As measured, PbSe (Fm-3m) has a volume of 28.67 Å³/atom (298 K, diffraction). Within PBE, rock-salt lead monoselenide is found to have a volume of 30.0 Å³ per atom.